Calculated properties

1. LaFeSi(1 0 0) surface (space group P4/nmm, no. 129), slab thickness = 4.0 Å: r2SCAN (remark: doubtful) WF 2.94 eV; vs observed: LaFeSi (P4/nmm): work function = 3.2 eV (powder)
2. rhombohedral antimony(0001) surface (space group R-3m, no. 166), slab thickness = 11.1 Å: PBE (remark: doubtful) DOS near EF (about ±0.2 eV) 0.080 states/eV per atom